{"compound": "VTaO4", "space_group": "Pmc2_1, orthorhombic", "method": "DFT (r2SCAN)", "volume per atom [Å³ per atom]": 12.2}
{"compound": "TiSi2O6", "space_group": "C222", "method": "DFT-PBEsol", "mh* (harmonic average over directions) [m0]": 2.112}
{"compound": "AlTa3", "space_group": "P4/mmm, tetragonal", "method": "N12", "volume per atom [Å³ per atom]": 17.0}
{"compound": "AgLi2F3", "space_group": "P-3m1, trigonal", "system": "at a pressure of 4.5 GPa", "method": "hybrid DFT (HSE06)", "remark": "doubtful: two programs disagree under PBEsol", "effective mass of electrons [m0]": 1.17}
{"compound": "Al2Ga4AsSb5", "space_group": "C2, monoclinic", "system": "under biaxial strain of +1% in the (001) plane", "method": "DFT (r2SCAN)", "volume per atom [Å³ per atom]": 28.3}
{"compound": "Ni2Cu7Sn3", "space_group": "Imm2", "method": "DFT (r2SCAN)", "lattice parameter a [angstrom]": 3.882, "b lattice parameter [angstrom]": 11.55, "mass per unit volume [g/cm3]": 9.337, "mean distance to the closest neighbouring atom [angstrom]": 2.626}
{"compound": "URbF6", "space_group": "R-3, rhombohedral", "method": "DFT (r2SCAN)", "remark": "doubtful", "shear modulus (VRH average) [GPa]": 9.48, "polycrystalline Young's modulus (Hill) [GPa]": 23.92, "elastic stiffness c11 [GPa]": 40.87, "elastic stiffness c12 [GPa]": 12.04, "elastic stiffness c13 [GPa]": 3.18, "elastic stiffness c33 [GPa]": 34.17}
{"compound": "Cd2CuV", "space_group": "P4/mmm, tetragonal", "system": "using the VCuGa2 cell parameters", "method": "PET-OMat-S (machine-learned potential)", "remark": "doubtful: a control may not isolate what it is meant to, or may not be quite as described", "B0 [GPa]": 290}
{"compound": "Al3In3P2Sb3As", "space_group": "P1, triclinic", "method": "DFT (r2SCAN)", "mass per unit volume [g/cm3]": 4.631, "mean distance to the closest neighbouring atom [angstrom]": 2.543, "lattice parameter a [angstrom]": 6.048, "b lattice parameter [angstrom]": 6.065, "c-axis length [angstrom]": 9.547, "average nearest-neighbor distance at the 4-coordinate Al site [angstrom]": 2.556}
{"compound": "ordered GdTa0.5Nb0.5O4", "space_group": "P2, monoclinic", "method": "hybrid DFT (HSE06)", "theoretical VBM–CBM gap [eV]": 5.10}
{"compound": "NiFeSe", "space_group": "P-3m1, trigonal", "method": "SOGGA", "net magnetic moment μ [μB per atom]": 1.00}
{"compound": "hcp Cd", "method": "rSCAN", "remark": "doubtful: the k-mesh, or the interpolation on it, may be too coarse", "volume per atom [Å³ per atom]": 21.7, "measured": "volume = 21.59 Å³/atom (diffraction)"}
{"compound": "Sn2Ge2SeTe3", "space_group": "Cm", "method": "DFT (r2SCAN)", "lattice parameter a [angstrom]": 15.10, "b lattice parameter [angstrom]": 4.278, "c-axis length [angstrom]": 7.408, "mass per unit volume [g/cm3]": 5.923, "mean distance to the closest neighbouring atom [angstrom]": 2.790, "β angle of the conventional unit cell [degrees]": 98.31}
{"compound": "Ag2Se3", "space_group": "Immm, orthorhombic", "method": "DFT-PBEsol", "remark": "without LO-TO splitting", "highest-frequency Γ mode without LO–TO splitting [cm⁻¹]": 184}
{"compound": "YHf2NbO8", "space_group": "I-4m2", "method": "DFT-PBEsol", "remark": "doubtful", "mh* (harmonic average over directions) [m0]": 4.178}
{"compound": "ordered Hf0.75Zr0.25S1.25Te0.75", "space_group": "P3m1, trigonal", "system": "under biaxial strain of +1.6% in the (0001) plane", "method": "r2SCAN+D3(BJ)", "E(ε) − E(0) [meV/atom]": 4.480, "half-trace of the in-plane stress tensor (compression negative) [GPa]": 1.853}
{"compound": "CoIr2Mo", "space_group": "Amm2, orthorhombic", "method": "DFT-PBEsol", "remark": "without LO-TO splitting", "highest-frequency Γ mode without LO–TO splitting [cm⁻¹]": 239}
{"compound": "C6N6O3", "space_group": "P2_1, monoclinic", "method": "rVV10", "effective mass of electrons [m0]": 2.50}
{"compound": "Pt5Ge", "space_group": "Cmmm, orthorhombic", "method": "DFT-PBEsol", "mass per unit volume [g/cm3]": 19.43, "mean distance to the closest neighbouring atom [angstrom]": 2.714, "lattice parameter a [angstrom]": 3.924, "b lattice parameter [angstrom]": 11.57, "c-axis length [angstrom]": 3.945, "average nearest-neighbor distance at the 12-coordinate Pt site [angstrom]": 2.769}
{"compound": "VSe", "space_group": "P6_3/mmc, hexagonal", "system": "uniaxial strain ε = +2.4% along [1-100]", "method": "DFT (r2SCAN)", "remark": "not the ground state", "net magnetic moment μ [μB per atom]": 1.49}
{"compound": "SnHg2Pb2Se5", "space_group": "R3m, rhombohedral", "method": "DFT-PBEsol", "DOS within ~0.4 eV of EF [states/eV per atom]": 0.238}
{"compound": "MoBaS3", "space_group": "Pm-3m, cubic", "method": "PET-MAD-S 1.6 (machine-learned potential)", "B0 [GPa]": 94}
{"compound": "Rh3IrZr2", "space_group": "R-3m, rhombohedral", "method": "LAK", "DOS within ~0.2 eV of EF [states/eV per atom]": 0.966}
{"compound": "Zn4Pb3CdSe8", "space_group": "P3m1, trigonal", "method": "hybrid DFT (HSE06)", "formation energy from the elements [eV atom⁻¹]": -0.64}
{"compound": "Al3Co3NbTa", "space_group": "P4mm, tetragonal", "system": "under biaxial strain of -1% in the (001) plane", "method": "SCAN", "remark": "doubtful: the average over energy may be far from the value at the Fermi level itself, and can even change the other way", "DOS within ~0.2 eV of EF [states/eV per atom]": 0.915}
{"compound": "RuMnNb4", "space_group": "Pmmn, orthorhombic", "method": "DFT-PBEsol", "volume per atom [Å³ per atom]": 15.6}
{"compound": "SnVTa2Se8", "space_group": "P3m1, trigonal", "system": "uniaxial strain ε = -3% along [11-20]", "method": "BEEF-vdW", "DOS within ~0.4 eV of EF [states/eV per atom]": 0.475, "spin polarization P close to the Fermi level [%]": 30.72, "maximum site-projected spin moment [Bohr magnetons]": 1.297}
{"compound": "AuCdTi4", "space_group": "Pmmn, orthorhombic", "method": "DFT-PBEsol", "DOS within ~0.4 eV of EF [states/eV per atom]": 0.928, "shear modulus (VRH average) [GPa]": 43.13, "polycrystalline Young's modulus (Hill) [GPa]": 116.2, "Poisson's ratio (Voigt–Reuss–Hill average)": 0.347, "speed of sound (longitudinal, polycrystalline) [km/s]": 4.746, "transverse sound velocity vt of the polycrystalline aggregate [km/s]": 2.300}
{"compound": "AgEuTeF", "space_group": "P4/nmm, tetragonal", "system": "uniaxial strain ε = -1.5% along [110]", "method": "MACE-MPA-0 (machine-learned potential)", "volume per atom [Å³ per atom]": 22.6}
{"compound": "C4H10N4S2", "space_group": "P2_1/c, monoclinic", "method": "SevenNet-0+D3(BJ) (machine-learned potential)", "formation energy from the elements [eV atom⁻¹]": -0.17}
{"compound": "YLuCu4O8", "space_group": "I-4", "method": "DFT-PBEsol", "formation energy from the elements [eV atom⁻¹]": -1.76}
{"compound": "Pt2SnS2Se4", "space_group": "P3m1, trigonal", "method": "LDA+SOC", "DOS within ~0.2 eV of EF [states/eV per atom]": 0.143}